formula, space group, case, theory, remark, electron effective mass m* [m_e], expt.
hexagonal diamond Si, P63/mmc, P = 4 GPa, DFT-PBEsol, doubtful: the gap is so narrow that the bands may be inverted, 0.26, Si (Fd-3m) at ambient pressure: electron mass = 0.26 mₑ (a conductivity mass)
ScAlN2, R3m, -, BLYP, "doubtful: the k-points may have missed a band edge, or a crossing of bands", 1.82, -
LiBGeO4, I-4, -, WC, -, 0.58, -
Si2N2O, Cmc21, -, mBJ, -, 0.48, -
MgSe, Cmc21, -, DFT (LDA), -, 0.18, -
BaCO3, R3m, +1.5% uniaxial strain parallel to [0001], DFT (r2SCAN), -, 0.96, -
LiInO2, I41/amd, +1% (001) biaxial strain, PBE+D3, -, 0.29, -
HAlO2, Pmn21, -, DFT-PBEsol, -, 0.39, -
hexagonal ZnTe, P63mc, P = 3 GPa, DFT-PBEsol, -, 0.10, "ZnTe (cubic, F-43m) at ambient pressure: electron mass = 0.122 m_e"
MgZn3Se4, I-42m, -, DFT-PBEsol, -, 0.12, -
wurtzite AlN, P63mc, +1% biaxial strain in the (10-10) plane, PBE+D4, -, 0.30, -
SnGeO4, Cmmm, -, DFT-PBE, -, 0.18, -
wurtzite ZnO, P63mc, +2% biaxial strain in the (0001) plane, DFT-PBE, -, 0.13, unstrained ZnO (P63mc): electron mass = 0.3 m_e
NaLi2Bi, Fm-3m, -, DFT-PBEsol, -, 0.25, -
InB3P4, I-42m, -, SCAN, -, 0.30, -
zinc-blende BP, F-43m, +1.12% shear strain between [110] and [001], revPBE, doubtful, 0.31, "unstrained BP (zincblende, F-43m): electron mass = 0.67 m_e (300 K)"
GaB2N2P, P3m1, -, r2SCAN+SOC, -, 0.41, -
SiS2, P3221, -, DFT (LDA), -, 0.50, -
sphalerite-type CdSe, -, +2.4% (111) biaxial strain, rSCAN, -, 0.09, "CdSe (F-43m): electron mass = 0.119 m_e (film, doped, 10.5 nm, 4.2 K, cyclotron resonance)"
cubic Pb2MgWO6, -, using the Ba2MgWO6 cell parameters, TASK, -, 1.11, -
GaAlN2, P3m1, -, DFT-PBEsol, -, 0.24, -
villiaumite (NaF), -, -, GLLB-SC, -, 0.66, -
hafnon (HfSiO4), -, -, DFT-PBEsol, doubtful, 9.19, -
CaZnO2, I41/amd, -, DFT (r2SCAN), -, 0.35, -